HSE06 predicts that ScGaN2 [P3m1] (on the lattice of InGaN2) has a theoretical minimum direct band gap of 2.978 eV.
CHGNet 0.3.0 (machine-learned potential) gives Pd [No. 225] a mean atomic volume of 15.4 Å³/atom. In experiments on Pd (Fm-3m), the volume is 14.75 Å³/atom (diffraction).
rVV10 predicts that SiSCl$_2$ [No. 12] (same cell size and shape as SiSBr$_2$) (remark: doubtful) has a N(E) within ~0.2 eV of E$_F$ of 0.316 states/eV per atom.
GW (G₀W₀@LDA) gives cubic BaTiO$_3$ a theoretical energy gap of 3.08 eV. As measured, BaTiO3 (Pm-3m) has a band gap of 3.41 eV (thermal gap from high-temperature equilibrium conductivity (above 600 C), conductivity minimum vs PO2).
PBEsol predicts that NiAl [No. 166] (remark: doubtful: it includes the strain energy of another functional's geometry) has a formation enthalpy of -0.41 eV per atom. When NiAl (CsCl type, Pm-3m) is measured, the formation enthalpy is -28.3 kcal/mol (298 K).
PBEsol gives Pt$_3$Cd$_3$Pb$_2$ [No. 25] a density of 13.70 g/cc, an average distance from each atom to its closest neighbor of 2.818 Å, a cell parameter a of 4.307 Å, a b-axis lattice constant of 5.996 Å, a unit-cell edge length c of 6.276 Å and an average distance from the Pb site to its first coordination shell of 3.150 Å.
PBEsol predicts that Pb2SSe [P4/mmm] has a mean atomic volume of 27.1 Å³/atom.
PBE gives EuTiO3 [Pm-3m] (at 12 GPa) a highest spin moment of any atom of 6.858 μ_B.
GW (G₀W₀@PBEsol) predicts that MgO [No. 225] has a theoretical energy gap of 7.37 eV. Measurements on it find a band gap of 7.8 eV (direct).
r2SCAN predicts that SiSn [P63/mmc] has a Debye temperature (elastic) of 261.5 K.
r2SCAN predicts that BaB6 [Pm-3m] has a lowest optical-branch frequency at the BZ center (negative for an imaginary mode) of 191.0 cm⁻¹.
r2SCAN predicts that a sheet of WMoS2Se2 has a theoretical energy gap of 1.88 eV.
r2SCAN predicts that NaFeHf$_2$O$_6$ [No. 38] (remark: not the ground state; doubtful) has a theoretical energy gap of 1.23 eV.
PET-OMat-S (machine-learned potential) gives MoRuPt4Si6 [Pm] (remark: without LO-TO splitting) a highest optical phonon frequency at Γ of 420 cm⁻¹.
PBE gives CoAg [No. 43] a density of 9.571 g/cc, an average distance from each atom to its closest neighbor of 2.525 Å, a cell parameter a of 8.944 Å, a b-axis lattice constant of 9.471 Å and a unit-cell edge length c of 5.466 Å.
PBEsol predicts that ordered Sn$_{0.75}$Ge$_{0.25}$O$_2$ [No. 65] has a cell parameter a of 6.613 Å, a b-axis lattice constant of 6.640 Å, a unit-cell edge length c of 6.277 Å, a density of 6.709 g/cc, an average distance from each atom to its closest neighbor of 1.974 Å and a minimum first-shell distance around Sn of 2.033 Å.